DFT results

At the PET-MAD-S 1.6 (machine-learned potential) level, GaAlNAs (space group P3m1, no. 156) (ε_biax = -1.6% in the (0001) plane) shows an atomic volume of 16.1 Å³ per atom.
When CuBr (F-43m) is measured, the hole mass is 1.4 m_e (weighted average). At the PBE level, zincblende CuBr shows a mh* (harmonic average over directions) of 0.424 m_e.
At the PBEsol level, LiRhCuBi (space group F-43m, no. 216) shows a heat of formation of -0.07 eV atom⁻¹.
At the Tersoff (force field) level, Ge3Si (space group P-3m1, no. 164) (uniaxial [0001] strain of +1.6%) shows an energy difference ΔE with respect to the unstrained lattice of 2.734 meV atom⁻¹ and a uniaxial tensile stress (negative in compression) of 2.484 GPa.
According to LDA, TiPtIr2Si4 (space group Pm, no. 6) (under 10 GPa) has an atomic volume of 13.9 Å³ per atom.
At the r²SCAN+D3(BJ) level, ZrBr3 (space group P63/mcm, no. 193) (ε_biax = +0.8% in the (11-20) plane) shows an atomic volume of 31.2 Å³ per atom.
At the PBEsol level, ScInAl2O6 (space group P-3m1, no. 164) (+2% [11-20] uniaxial strain, lateral dimensions fixed) shows an energy difference ΔE with respect to the unstrained lattice of 3.694 meV atom⁻¹ and a uniaxial tensile stress (negative in compression) of 5.905 GPa.
According to PBEsol, CoIr2 (space group P-3m1, no. 164) ((0001) plane strained biaxially by +3%, remaining dimensions unchanged) has a total magnetic moment per atom of 0.58 μ_B/atom.
According to PBE, CsCl-type MnRh has a total magnetic moment per atom of 2.04 μ_B/atom.
At the r2SCAN level, SrSnPb2 (space group P4/mmm, no. 123) (under 0.5 GPa) shows an atomic volume of 30.1 Å³ per atom.
At the PBE level, HfTiZr2O8 (space group Immm, no. 71) (same cell size and shape as HfTiGe2O8) shows a mean nearest-neighbour distance of 1.941 Å and an average of the 6 shortest interatomic distances from the Zr site of 2.016 Å.
At the WC level, CoCu3 (space group Pmm2, no. 25) shows a total magnetic moment per atom of 0.36 μ_B/atom.
According to PET-OMat-S (machine-learned potential), ZrNbCrN3 (space group Imm2, no. 44) has an atomic volume of 10.8 Å³ per atom.
At the PBEsol level, Al2AsBi (space group R3m, no. 160) (same cell size and shape as Al2AsSb) shows a lowest zone-center optical phonon frequency (negative if imaginary) of 38.39 cm^-1.
According to r2SCAN, Al2PSb (space group R3m, no. 160) (under 8 GPa) has a lowest zone-center optical phonon frequency (negative if imaginary) of 66.35 cm^-1.
In experiments on Ge7Sn (alloy, Fd-3m), the band gap is 0.49 eV (film, 4 K, photoluminescence peak). At the HSE03 level, Ge7Sn (space group P3m1, no. 156) ((0001) plane strained biaxially by +3%, remaining dimensions unchanged) (remark: doubtful: the step to a band edge, which was taken from another method's bands, may not hold here) shows a theoretical energy gap of 0.00 eV.
At the PBE level, Mg4SiGe (space group P4/mmm) (-3% uniaxial strain along [100]) (remark: without LO-TO splitting) shows a highest Γ-point phonon frequency of 326 cm^-1.
At the LDA level, GeSi2 (space group C2/m, no. 12) (uniaxial [100] strain of +1.5%) shows an effective mass of electrons of 0.21 m_e.
At the PBE level, Y2ScAlO6 (space group P-6m2, no. 187) (ε_biax = -0.5% in the (0001) plane) shows an energy difference ΔE with respect to the unstrained lattice of 0.558 meV atom⁻¹ and an average in-plane stress (σxx + σyy)/2 (tensile > 0) of -1.267 GPa.
According to LDA, NbMoN2 (space group P-3m1, no. 164) (-3% [0001] uniaxial strain, lateral dimensions fixed) has an electronic DOS in a window of about ±0.2 eV centered on the Fermi energy of 0.359 states/eV per atom, an energy difference ΔE with respect to the unstrained lattice of 25.95 meV atom⁻¹ and a uniaxial tensile stress (negative in compression) of -27.98 GPa.
At the PET-OMat-S (machine-learned potential) level, MgRuAs2 (space group R3m) shows an atomic volume of 23.7 Å³ per atom.
At the rev-vdW-DF2 level, Co4B3 (space group C2/c, no. 15) (remark: doubtful: the average over energy may be far from the value at the Fermi level itself, and can even change the other way) shows an electronic DOS in a window of about ±0.4 eV centered on the Fermi energy of 0.929 states/eV per atom.
At the rSCAN level, AuInAsCl (space group P3m1, no. 156) shows an electronic DOS in a window of about ±0.2 eV centered on the Fermi energy of 0.414 states/eV per atom and a ⟨vF⟩ of 4.321 10⁵ m/s.
According to r2SCAN, In4P2AsSb (space group P-4m2, no. 115) (remark: without LO-TO splitting) has a highest Γ-point phonon frequency of 309 cm^-1.